First-principles data

With DFT (LDA), we obtain for WMoS2Se2 (P-6m2) a formation energy of -0.88 eV per atom. With revTPSS, we obtain for MnCoNiGe (F-43m) (on the lattice of MnRhNiGe) a net spin moment of 1.42 μ_B/atom. Experiment gives unstrained MnCoNiGe (alloy, Fm-3m) a saturation moment per atom of 1.025 μB (5 K, magnetisation isotherm to 50 kOe). With DFT-PBE, we obtain for fluorite-type PtAl2 (Fm-3m) a V/N of 17.8 A^3/atom. Measurements on it find a volume of 17.20 Å³/atom (diffraction). With DFT-HSE06, we obtain for rock-salt magnesia a calculated bandgap of 6.23 eV. Experimentally, it has a band gap of 7.8 eV (rock-salt, approximate). With DFT (LDA), we obtain for a sheet of WTe2 an electron affinity of 3.72 eV. Calculations on CrTaTe4 (P2/m) with rev-vdW-DF2 yield a calculated density of 7.739 g/cc, an average nearest-neighbor distance of 2.726 Å, a lattice parameter a of 6.424 Å, a unit cell dimension b of 3.731 Å, a lattice parameter c of 6.655 Å and a conventional-cell β of 90.10 °. With DFT (LDA), we obtain for W3MoS2Se6 (P3m1) (-0.8% biaxial strain in the (0001) plane) a CBM effective mass of 0.63 m0. Calculations on BNbSi2 (R3m) (at 8 GPa) with DFT-PBE yield a lattice parameter a of 3.092 Å, a lattice parameter c of 19.21 Å, a calculated density of 5.006 g/cc, an average nearest-neighbor distance of 2.263 Å and a mean Nb-site bond distance (CN = 3) of 2.289 Å. With TPSS, we obtain for MnFePd3Ni3 (P-4m2) a net spin moment of 1.22 μ_B/atom. With DFT-PBE, we obtain for MoNbCN (R3m) (at 6 GPa) a relative change in volume ΔV/V0 of -2.046 %. Calculations on TiCu (P-6m2) with EAM (force field) (remark: doubtful: it relaxed to a cell whose proportions differ from the given one's by over 8%; without LO-TO splitting) yield a highest phonon wavenumber at q = 0 (without LO–TO splitting) of 282 cm⁻¹. With PBE+rVV10L, we obtain for Ga4Se3S (P3m1) a calculated smallest valence-to-conduction band gap at the same k-point of 0.897 eV. With DFT-PBE, we obtain for TmNi9Si2 (I41/amd) a formation energy of -0.48 eV per atom. With PET-MAD-S 1.6 (machine-learned potential), we obtain for Mg5In2 (C2/m) (+1% biaxial strain in the (100) plane) (remark: doubtful) a V/N of 23.2 A^3/atom. Calculations on an atomically thin sheet of SbVSe4 (+0.8% uniaxial strain in its plane, at right angles to a shortest lattice vector) with DFT-PBE (remark: doubtful) yield a spin polarization near EF of 37.08 %. With HSE06@PBE, we obtain for an atomically thin sheet of ordered W0.5Mo0.5S2 (+3% uniaxial strain in its plane, at right angles to a shortest lattice vector) a valence band maximum below the vacuum level of 6.02 eV.